Calculated properties

In experiments on BiI3 (R-3), the formation enthalpy is -36 kcal/mol (AsI3 type, 298 K). At the rev-vdW-DF2 level, rhombohedral bismuth(III) iodide (R3̄) shows an E_f of -0.45 eV/atom.

In experiments on SrCl2 (Fm-3m), the formation enthalpy is -828.4 kJ/mol (298 K). At the SCAN level, fluorite-type strontium dichloride shows an E_f of -2.85 eV/atom.

In the lab, MoSe2 (P63/mmc) shows a formation enthalpy of -234.2 kJ/mol (powder, 298.15 K, fluorine-combustion calorimetry). At the r²SCAN+D4 level, 2H-molybdenum(IV) selenide shows an E_f of -0.76 eV/atom.

According to vdW-DF-cx, 413 MAX phase AlTi₄N₃ has an E_f of -1.66 eV/atom.

At the DFT (PBE) level, wurtz-stannite Cu₂CdSiS₄ shows an E_f of -0.52 eV/atom.

At the r²SCAN0 level, Pb₄V₂O₄(Se₂O₅)(SeO₃)₄ (Fdd2) shows an E_f of -1.32 eV/atom.

Measurements on Sc5Ga3 (P63/mcm) find a formation enthalpy of -475 kJ/mol (give or take 0.021, by high-temperature direct synthesis calorimetry). At the BEEF-vdW, with its ensemble's spread level, Sc5Ga3 (P63/mcm) shows an E_f of -0.50 eV/atom.

According to revPBE, KZn₄(BO₃)₃ (P2/c) has an E_f of -1.84 eV/atom.

Experimentally, Co2MnGe (Fm-3m) has a formation enthalpy of -126.4 kJ/mol (powder, 298 K, high-temperature direct synthesis calorimetry). At the vdW-DF3-opt2 level, Co2MnGe (Fm-3m) shows an E_f of -0.23 eV/atom.

At the DFT (r2SCAN) level, tetrachlorotitanium (TiCl₄) (P2₁/c) shows an E_f of -1.84 eV/atom.

Measurements on InSb (F-43m) find a formation enthalpy of -30.5 kJ/mol (cubic, 298 K). According to DFT (PBE), indium monoantimonide (InSb) has an E_f of -0.12 eV/atom.

Measurements on HgF2 (Fm-3m) find a formation enthalpy of -1.4 eV/atom (298 K). At the r²SCAN0 level, HgF2 (Fm-3m) shows an E_f of -1.68 eV/atom.